DFT results

According to DFT (PBE), L11 NiCu in R-3m, rhombohedral (remark: without LO-TO splitting) has a highest zone-center phonon frequency of 279 cm-1.
According to rVV10, tetragonal Fe2OSe in P4/mmm, tetragonal (remark: not the ground state; without LO-TO splitting) has a highest zone-center phonon frequency of 526 cm-1.
At the DFT (PBE) level, rhombohedral ZnSiN2 in R3m, rhombohedral (remark: without LO-TO splitting) shows a highest zone-center phonon frequency of 989 cm-1.
According to PET-MAD-S 1.6+D3(BJ) (machine-learned potential), ferroelectric LiTaO3 (+1.5% uniaxial deformation along [11-20], cell otherwise fixed) (remark: without LO-TO splitting) has a highest zone-center phonon frequency of 907 cm-1.
At the r2SCAN meta-GGA level, rocksalt TiC (+2% axial strain in the [001] direction) (remark: without LO-TO splitting) shows a highest zone-center phonon frequency of 515 cm-1.
At the MACE-MPA-0 (machine-learned potential) level, cubic ordered CoHg0.5Cd0.5 in Fm-3m, cubic (remark: not the ground state; without LO-TO splitting) shows a highest zone-center phonon frequency of 164 cm-1.
At the SevenNet-l3i5 (machine-learned potential) level, CdZnSn2O6 in R3 (remark: without LO-TO splitting) shows a highest zone-center phonon frequency of 581 cm-1.
At the rigid-ion Morse (force field) level, tetragonal ordered Ba0.5Ca0.5O in P4/mmm, tetragonal (remark: without LO-TO splitting) shows a highest zone-center phonon frequency of 489 cm-1.
According to PET-OMAD-S (machine-learned potential), SnSi5 in Imm2 (remark: without LO-TO splitting) has a highest zone-center phonon frequency of 488 cm-1.
At the vdW-DF-cx level, fluorite-type LuH2 in Fm-3m, cubic (remark: without LO-TO splitting) shows a highest zone-center phonon frequency of 1242 cm-1. When it is measured, the highest zone-centre phonon is 1200 cm⁻¹ (powder, Raman spectroscopy).
At the MACE-MPA-0 (machine-learned potential) level, CSi2O6 in C222 (remark: without LO-TO splitting) shows a highest zone-center phonon frequency of 1206 cm-1.
According to DFT (PBE), trigonal ordered GaSb0.5As0.5 in P3m1, trigonal (remark: without LO-TO splitting) has a highest zone-center phonon frequency of 242 cm-1.